Cs2LaBiTe4 (P2/m) by r²SCAN -> atomic volume 42.8 Å³ per atom
CoNiAs (P-62m) by r²SCAN -> calculated Eg 0.00 eV
ScYN2 (Cmmm), on the lattice of ScInN2 by GGA-PBEsol -> calculated Eg 0.00 eV
CSi4 (I-4m2) by HSE -> atomic volume 15.7 Å³ per atom
Sn3C5 (P-43m) by HSE -> calculated Eg 0.00 eV
BeMgSe2 (P-4m2) by AFQMC -> cohesion energy 3.748 eV per atom
LaLi4In (Cmmm) by PBEsol+D3(BJ) (remark: doubtful: it includes the strain energy of another functional's geometry) -> formation energy -0.12 eV per atom
KTlSn2Br6 (R3) by r²SCAN (remark: doubtful: it relaxed to a cell whose proportions differ from the given one's by over 8%) -> formation energy -1.20 eV per atom
HfTi2Au2NiAl3 (Amm2) by GGA-PBEsol -> θD from the mean sound velocity 334.2 K
Co2FeAl (Fm-3m), -3% biaxial strain in the (001) plane, other dimensions held by SevenNet-0 (machine-learned potential) -> ΔE vs. the undeformed cell 26.14 meV per atom, average of the two in-plane principal stresses (tension taken as positive) -12.68 GPa
wurtzite ZnS (P6_3mc) by PBEsol+D3 -> atomic volume 19.1 Å³ per atom; vs measured: volume 19.81 Å³/atom (diffraction)
Nb2S5 (P2_1/m) by HSE06+D3(BJ) -> calculated Eg 1.17 eV
Mo2Ti3Mn (R-3m) by SevenNet-l3i5 (machine-learned potential) -> atomic volume 15.4 Å³ per atom
InGa6Sb7 (I-4m2) by PET-MAD-S 1.6 (machine-learned potential) -> lowest zone-center optical phonon frequency (negative if imaginary) 33.76 cm-1, isotropic average of the lattice thermal conductivity tensor at 300 K 16.61 W/mK, lattice thermal conductivity perpendicular to the c axis at 300 K 19.46 W/mK, isotopically pure lattice thermal conductivity κ_pure at 300 K, averaged over x, y and z 16.82 W/mK
L10 NiFe (P4/mmm) by WC -> net magnetic moment μ 1.63 Bohr magnetons per atom; vs measured: NiFe (alloy, Fm-3m): saturation moment per atom 1.64 μB (magnetic induction)
SnZr3S8 (C2/m) by HSE06+D3(BJ) -> atomic volume 21.5 Å³ per atom
MgAl2S4 (P-42m) by MACE-MPA-0 (machine-learned potential) -> atomic volume 22.0 Å³ per atom; vs measured: MgAl2S4 (Pnma): volume 19.10 Å³/atom (diffraction)
GaAlAsN (P3m1) by GGA-PBEsol -> atomic volume 16.3 Å³ per atom
wurtzite BP (P63mc), +2.25% biaxial strain in the (11-20) plane by r²SCAN (remark: without LO-TO splitting) -> maximum zone-center phonon frequency (no LO-TO splitting) 799 cm-1; vs measured: unstrained BP (zinc blende, F-43m): highest zone-centre phonon 794 cm⁻¹ (300 K, Raman scattering)
AgGaSe2O8 (C2/m) by PET-MAD-S 1.6 (machine-learned potential) -> GH 28.25 GPa, VRH-averaged elastic modulus E 71.65 GPa, isotropic Poisson ratio (VRH) 0.268, vL (polycrystal) 4.308 km s⁻¹, S-wave velocity of the polycrystalline material 2.424 km s⁻¹, θD from the mean sound velocity 338.5 K
CoPt2Ni (C2/m) by SevenNet-0 (machine-learned potential) -> atomic volume 13.5 Å³ per atom
Cu2InGaTe4 (I-4), +0.75% biaxial strain in the (110) plane by PBE0 -> calculated minimum direct band gap 1.639 eV; vs measured: Cu2InGaTe4 (alloy, I-42d): band gap 1.27 eV (film, optical absorption)
Cs2Na2Mg4SbAs3 (I4mm), -3.6% biaxial strain in the (001) plane by GGA-PBEsol (remark: doubtful) -> static dielectric constant κ 12.3
Cs2CuAuCl6 (I4/mmm) by HSE (remark: doubtful: two programs disagree under PBEsol) -> calculated Eg 1.47 eV